First-principles data

According to DFT-r2SCAN, a neutral Au vacancy (next to 3 Ba and 6 Mg) in Ba3Mg4Au4 [Immm] (33-atom cell, from the pure elements) has an E_f of 2.15 eV.
At the vdW-DF-cx level, a (110)-oriented surface of ordered Mg₀.₅Zn₀.₅La [P4/mmm, No. 123] (5.3 Å film) (remark: doubtful: it includes the strain energy of another functional's geometry) shows a surface energy σ of 1.15 J m-2.
According to rVV10, a neutral vacant S site (site 2 of 7) in W₃VS₇Se [Pm, No. 6] (24-atom cell) has a DOS within ~0.4 eV of EF of 0.375 states/eV per atom.
According to r2SCAN+D3(BJ)-ATM+SOC, ZnCdHgS₃ [Cc, No. 9] has an E_f of -0.72 eV/atom.
According to r2SCAN+D3(BJ), a 2D sheet of SiP [R3m, No. 160] (2 layers) has a calculated smallest valence-to-conduction band gap at the same k-point of 2.181 eV. Experimentally, bulk SiP (Cmc21) has a band gap of 1.71 eV.
At the DFT (LDA) level, La₄Ni₃Pt₃Mn₂Si₈ [C2, No. 5] (remark: doubtful: it includes the strain energy of another functional's geometry) shows an E_f of -0.84 eV/atom.
At the r2SCAN+SOC level, a (110)-oriented surface of ScAg₈ [I4/mmm, No. 139] (18.3 Å film) shows an electron work function of 4.16 eV.
According to DFT-r2SCAN, Ga₇P₆As [R3m, No. 160] has a lattice constant a of 3.876 angstrom and a lattice parameter c of 66.47 angstrom.
According to r2SCAN+SOC, a (112̄0)-oriented surface of Hf₄AlC₂Se [P6̄m2, No. 187] (5.0 Å film) (remark: doubtful: it includes the strain energy of another functional's geometry) has a surface energy σ of 2.27 J m-2.
At the DFT-HSE06 level, YPd₅Ga [P4/mmm, No. 123] shows a DOS within ~0.4 eV of EF of 0.241 states/eV per atom.
At the r2SCAN+D3(BJ) level, Cl replacing S in AgBiSBr₂ [Cmcm, No. 63] (1 in 6) shows an energy of substitution of 0.27 eV.
According to DFT-PBEsol, a neutral vacant H site in CoC₆N₆H₃ [P3̄1m, No. 162] (32-atom cell, from the pure elements) has an E_f of 3.83 eV.
At the HSEsol level, CuAg₂O [C2/m, No. 12] shows a DOS within ~0.4 eV of EF of 0.129 states/eV per atom.
At the DFT-r2SCAN level, K replacing La in Ba₂LaTaO₆ [R3̄, No. 148] (1 in 4) shows a lattice constant a of 6.187 angstrom, a lattice parameter c of 14.80 angstrom, an average of the 6 shortest interatomic distances from the doping site of 2.511 angstrom and a per-atom volume change ΔV/V0 of 0.990 %.
At the DFT-r2SCAN level, a neutral N-on-Cr antisite defect (8-fold site) in Cr₈N [P4₂/mnm, No. 136] (36-atom cell) (remark: doubtful) shows a degree of spin polarisation around EF of -2.15 %, a total magnetization of the cell of 3.361 μ_B and a maximum site-projected spin moment of 2.115 μ_B.
At the PET-OMat-S (machine-learned potential) level, a neutral Ta vacancy (site 2 of 2) in Ta3WTi2C6 [P-1] (24-atom cell, from the pure elements) shows an E_f of 4.02 eV.
At the DFT-r2SCAN level, the (010) surface of SrInClBr2 [P21/m] (9.4 Å film) shows a surface energy σ of 0.21 J m-2.
According to r2SCAN-L, ordered Ge₀.₁₂₅Si₀.₈₇₅ [C2/m, No. 12] has a volume of 21.6 Å³ per atom.
At the HISS level, Ga₅AlP₆ [Pmm2, No. 25] shows a calculated widest band gap in the vicinity of the Fermi level of 2.556 eV and a calculated energy gap between occupied and unoccupied states of 2.556 eV.
According to DFT-HSE06, a neutral V-on-Ru antisite (site 1 of 3) in V2Ru3Ir3 [Pm] (32-atom cell, from the pure elements) (remark: doubtful: it includes the strain energy of another functional's geometry) has an E_f of -0.78 eV.
At the r2SCAN+rVV10 level, Pb replacing Ti (site 1 of 6) in Ti₆V₂CN₃ [Cm, No. 8] (1 in 18) shows a DOS within ~0.4 eV of EF of 0.619 states/eV per atom.
According to DFT-HSE06, a (112̄0)-oriented surface of Sr₃SSe₂ [P3̄m1, No. 164] (4.3 Å film) has an average nearest-neighbor distance of 2.865 angstrom, a geometric slab thickness excluding atomic radii of 2.301 angstrom and a shortest interatomic distance d_min of 2.796 angstrom.
At the DFT-r2SCAN level, Hf substituting for Zr in Zr [Fm-3m] (1 in 27) shows an energy of substitution of 0.10 eV.
At the HISS level, a (101̄0)-oriented surface of VIrGa [P6̄2m, No. 189] (18.6 Å film) (remark: doubtful: the cells may be in different spin or electronic states, so their differences needn't come from the stated change) shows an electron work function of 4.44 eV.
At the DFT-r2SCAN level, Zr₅TaCoGa₂ [Cm, No. 8] (close pair) shows a shortest Ta–Ta distance of 2.990 angstrom.
According to DFT-HSE06, a neutral Cu-on-Hf antisite defect in HfCu₄Al [F4̄3m, No. 216] (48-atom cell, from the pure elements) (remark: doubtful: it includes the strain energy of another functional's geometry) has an E_f of -0.21 eV.
According to BLYP, a (112̄0)-oriented surface of PbHfO₃ [R3̄, No. 148] (11.0 Å film) has an EA of 2.28 eV.
According to DFT-PBEsol, a neutral W-on-Mo antisite defect in Nb₂W₂MoC₅ [P3m1, No. 156] (40-atom cell) has a DOS within ~0.4 eV of EF of 0.420 states/eV per atom.
At the DFT-HSE06 level, Ag₂Cu₃Al₈ [Cmmm, No. 65] (remark: doubtful: it includes the strain energy of another functional's geometry) shows an E_f of -0.07 eV/atom.
At the DFT-PBEsol level, RbK₂ReO₄ [I4̄, No. 82] shows a low-frequency dielectric constant of 8.2.
According to r2SCAN+rVV10, a 2D sheet of N₂SI₂ [P2₁/c, No. 14] (1 layer) has a calculated smallest valence-to-conduction band gap at the same k-point of 1.899 eV.
According to GW (G0W0 from r2SCAN), a neutral S interstitial in ordered In₀.₅Ga₀.₅S₀.₂₅Se₀.₇₅ [P3m1, No. 156] (48-atom cell) has a calculated widest band gap in the vicinity of the Fermi level of 1.788 eV and a calculated energy gap between occupied and unoccupied states of 1.788 eV.